HSE06 hybrid DFT predicts that K₂CdSnI₆ in R3, #146 ((0001) in-plane biaxial strain of -1%) has an atomic volume of 43.0 Å³/atom.

DFT-LDA gives SnPo in F4̄3m, #216 an atomic volume of 45.8 Å³/atom.

r2SCAN meta-GGA predicts that Al2TaNbO8 in Cm (-2% biaxial strain in the (100) plane) has an atomic volume of 11.5 Å³/atom.

r2SCAN meta-GGA predicts that Ta₄Mo in R3̄m, #166 has an atomic volume of 17.5 Å³/atom.

PET-MAD-S 1.6 (machine-learned potential) gives Gd2S3-type scandia an atomic volume of 10.4 Å³/atom. Measurements on Sc2O3 (Ia-3) find a volume of 11.92 Å³/atom (diffraction).

GGA-PBEsol predicts that EuAg₂Si₂ in I4/mmm, #139 ((110) in-plane biaxial strain of -1.6%) has an atomic volume of 18.3 Å³/atom. Experimentally, unstrained EuAg2Si2 (I4/mmm) has a volume of 19.48 Å³/atom (diffraction).

r2SCAN+D3(BJ) predicts that PdGeS₄ in P2/m, #10 has an atomic volume of 19.5 Å³/atom.

DFT-LDA predicts that RhNiZnGa in F-43m has an atomic volume of 12.2 Å³/atom.

r2SCAN meta-GGA gives TaNb₁₀ in C2/m, #12 (at 5 GPa) an atomic volume of 17.5 Å³/atom.

GGA-PBEsol gives Ca3P2 in P63/mmc an atomic volume of 29.9 Å³/atom.

HSE06+D3 gives C₄Cl₃CoO₄Si in R3, #146 (at 1.5 GPa) an atomic volume of 17.6 Å³/atom.

optB88-vdW gives C₆H₁₈BGaO in P2₁/c, #14 (at 2 GPa) an atomic volume of 7.6 Å³/atom. In experiments on C6H18BGaO (P21/c) at ambient pressure, the volume is 9.26 Å³/atom (190 K, diffraction).

PET-OMAD-S (machine-learned potential) predicts that Ca₅Au₂ in C2/c, #15 (-3.6% uniaxial strain parallel to [010]) has an atomic volume of 30.1 Å³/atom. As measured, unstrained Ca5Au2 (C2/c) has a volume of 31.50 Å³/atom (diffraction).

r2SCAN+D4 predicts that C₄O₂Se₄ in P2₁/c, #14 ((010) in-plane biaxial strain of -0.75%) has an atomic volume of 18.9 Å³/atom.

GGA-PBEsol predicts that Hf2CS MAX phase in P63/mmc (-2% biaxial strain in the (0001) plane) has an atomic volume of 14.1 Å³/atom.

MACE-MPA-0 (machine-learned potential) predicts that ScAg₃As₂O₈ in C2/m, #12 ((100) in-plane biaxial strain of +0.8%) has an atomic volume of 14.3 Å³/atom.